Computed values

chalcopyrite copper gallium diselenide (I4̄2d), Ta_Ga center, 1 of 10 replaced by r²SCAN → lattice constant a 5.612 Å, c lattice constant 11.17 Å, mean dopant-site bond length (CN = 4) 2.506 Å, volume change per atom 0.797 %
Cu₂Sn (P4/nmm), In_Sn center, 1 of 8 replaced by r²SCAN → lattice constant a 3.888 Å, c lattice constant 6.217 Å, mean dopant-site bond length (CN = 9) 2.759 Å, volume change per atom -0.188 %
Mn3Ge (P63/mmc), Be substituting for Ge, 25% Be by PBEsol (remark: doubtful: the cells may be in different spin or electronic states, so their differences needn't come from the stated change) → lattice constant a 5.048 Å, c lattice constant 4.049 Å, mean dopant-site bond length (CN = 12) 2.481 Å, volume change per atom -2.798 %
SrAuSi (P63/mmc) by r²SCAN → lattice constant a 4.272 Å, c lattice constant 9.325 Å
Ga3Al4As2Sb5 (P1), Ge substituting for Al (site 3 of 4), 1 in 8 by r²SCAN → lattice constant a 4.288 Å, lattice parameter b 7.396 Å, c lattice constant 12.75 Å, mean dopant-site bond length (CN = 4) 2.655 Å, volume change per atom 0.759 %
Sc₂Ti₂CBi₂ (I4/mmm) by r²SCAN → lattice constant a 4.271 Å, c lattice constant 15.05 Å, volumetric mass density 7.445 g/cm³, avg. NN distance r_NN 2.434 Å, shortest interatomic distance 2.136 Å
iridium oxide (IrO₂) (P4₂/mnm), Co_Ir center, 6.25% Co-doped by r²SCAN → lattice constant a 4.476 Å, c lattice constant 3.142 Å, mean dopant-site bond length (CN = 6) 1.924 Å, volume change per atom -1.113 %
silica (SiO₂) (Ibam), Sn_Si center (site 2 of 2), 1 of 12 replaced by HSE06 → lattice constant a 5.111 Å, lattice parameter b 10.99 Å, c lattice constant 9.065 Å, mean dopant-site bond length (CN = 4) 1.907 Å, volume change per atom 3.932 %
Y₅AuSe₄ (I4/m) by r²SCAN → lattice constant a 9.172 Å, c lattice constant 5.829 Å
Y₆ZnSe₅ (C2/m) by r²SCAN → lattice constant a 7.104 Å, lattice parameter b 12.28 Å, c lattice constant 7.089 Å
beta-Ga2O3 (C2/m), Cu substituting for Ga (4-fold site), 1 in 12 by HSE06 → lattice constant a 12.24 Å, lattice parameter b 3.032 Å, c lattice constant 5.859 Å, mean dopant-site bond length (CN = 4) 1.861 Å, volume change per atom 0.060 %
Ti4Rh3Co (P4/mmm), Hf substituting for Ti (13-fold site), 1 in 16 by r²SCAN → lattice constant a 2.993 Å, c lattice constant 13.01 Å, mean dopant-site bond length (CN = 13) 2.809 Å, volume change per atom 1.248 %
BiInS3 (Pnma) by r²SCAN → lattice constant a 9.432 Å, lattice parameter b 3.927 Å, c lattice constant 13.25 Å; vs measured: BiInS3 (Pnma): a = 9.927, b = 3.889, c = 13.222 Å (film, 500 nm, X-ray diffraction, on the paper's own axes)
TaMo3Ge4Si4 (Pm), Ga substituting for Si (next to 3 Ge, 3 Mo, 2 Si and 1 Ta), 25% Ga by r²SCAN → lattice constant a 6.291 Å, lattice parameter b 3.374 Å, c lattice constant 8.701 Å, mean dopant-site bond length (CN = 9) 2.656 Å, volume change per atom 1.555 %
W4Se5Te3 (P3m1) by r²SCAN+D3(BJ) → lattice constant a 3.384 Å, c lattice constant 26.95 Å
LiAlSi₂O₆ (C222), F_O center (3-fold site), 1 of 18 replaced by r²SCAN → lattice constant a 5.279 Å, lattice parameter b 9.095 Å, c lattice constant 5.460 Å, mean dopant-site bond length (CN = 3) 1.962 Å, volume change per atom 0.771 %